In experiments on unstrained AlSb (F-43m), the density is 4.26 g/cm³ (300 K). wurtzite aluminum antimonide [P6₃mc] (-2.4% biaxial strain in the (11-20) plane) was studied in DFT (PBE), where its unit-cell edge length a equals 4.334 angstrom, its cell length c equals 7.060 angstrom, its crystallographic density Dx equals 4.216 g/cc, its ⟨dNN⟩ equals 2.659 angstrom, its smallest first-neighbour distance of aluminum equals 2.659 angstrom and its distance from Al to its farthest first-shell neighbor equals 2.680 angstrom. CuCrS2 [R3m] (+3% biaxial strain in the (0001) plane, other dimensions held) was studied in PET-OMat-S (machine-learned potential), where its lowest zone-centre optic mode frequency (negative when imaginary) equals 62.09 cm-1. rhombohedral MgZnGe₂O₆ [R3] (at 6 GPa) was studied in rSCAN, where its volume equals 10 Å^3/atom. cubic Rb₃CsCl₃I [Pm3̄m] (+2% uniaxial strain along [110]) was studied in DFT (PBE), where its electron band mass equals 0.41 mₑ. Within PBE+D3(BJ), cubic bismuth monoiodide [Pm3̄m] is found to have an average Fermi velocity of 8.056 10⁵ m/s and a total energy with respect to the C2/m structure of 471.3 meV per atom. Within AM05, rock-salt indium monotelluride (at 1 GPa) is found to have a density of states within about 0.2 eV of the Fermi energy of 0.448 states/eV per atom. rhombohedral Ge₂O₃H₂ [R3̄] (+2.25% shear strain between [11-20] and [1-100]) was studied in r²SCAN+D3(BJ), where its electron band mass equals 0.88 mₑ. A sheet of MoReS4 (+1.5% biaxial strain in its plane) was studied in DFT (r2SCAN), where its work function Φ equals 4.5 eV. tetragonal intermetallic V₂Al₅ [P4/mbm] (+0.5% uniaxial strain along [100]) was studied in DFT (PBEsol), where its density of states within about 0.4 eV of the Fermi energy equals 0.603 states/eV per atom, its E_strain equals 0.278 meV per atom and its uniaxial stress (tension positive) equals 1.089 GPa. Within DFT (PBEsol), rhombohedral Al₅B₂As₇ [R3m] is found to have an orientationally averaged effective hole mass (harmonic average) of 0.179 mₑ. monoclinic W₂MoGeSi₅ [Cm] (+1% biaxial strain in the (001) plane) was studied in DFT (r2SCAN), where its distance from W to its farthest first-shell neighbor equals 2.688 angstrom and its strain along the (001) plane normal equals -0.332 %. Within r²SCAN+D4, hexagonal ordered AlSe₀.₅S₀.₅ [P6̄m2] (+1.6% biaxial strain in the (0001) plane) is found to have a calculated Eg (direct) of 2.604 eV. As measured, unstrained ZnO (P63mc) has a highest zone-centre phonon of 551.7 cm⁻¹ (single crystal, 10 K, inelastic neutron scattering). Within DFT-LDA, cubic zinc oxide [F4̄3m] (-3% biaxial strain in the (110) plane) (remark: without LO-TO splitting) is found to have an ω_max(Γ) of 466 cm-1. trigonal Mo₂SbTe₃ [P3m1] was studied in DFT (PBE), where its calculated VBM–CBM gap equals 0.0 eV. H [P63/mmc] was studied in DFT-LDA (remark: doubtful: it includes the strain energy of another functional's geometry), where its total energy with respect to the I4/mmm structure equals 2.12 meV per atom. Experiment gives InBi (P4/nmm) a volume of 29.88 Å³/atom (diffraction). InBi [P4/nmm] was studied in PBE+D3(BJ), where its volume equals 29 Å^3/atom.